{"formula": "SrMg2TeO6", "sg": "C2/m", "xc": "HSE06 hybrid DFT", "calculated direct band gap [eV]": 5.36}
{"formula": "BaSbO3", "sg": "I4/m", "lab value": "BaSbO3 (breathing-distorted cubic perovskite, Fm-3m): smallest direct gap 2.54 eV (powder, 300 K, diffuse reflectance spectroscopy)", "xc": "HSE06 hybrid DFT", "calculated direct band gap [eV]": 2.73}
{"formula": "Cr2O5", "sg": "C2/c", "xc": "HSE06 hybrid DFT", "calculated direct band gap [eV]": 0.14}
{"formula": "Ti5WO13", "sg": "P-1", "xc": "HSE06 hybrid DFT", "calculated direct band gap [eV]": 3.79, "calculated SOC-corrected band gap [eV]": 3.79, "ρ_calc [g/cm3]": 5.25, "decomposition energy ΔEd (compound minus competing phases) [meV/atom]": 53}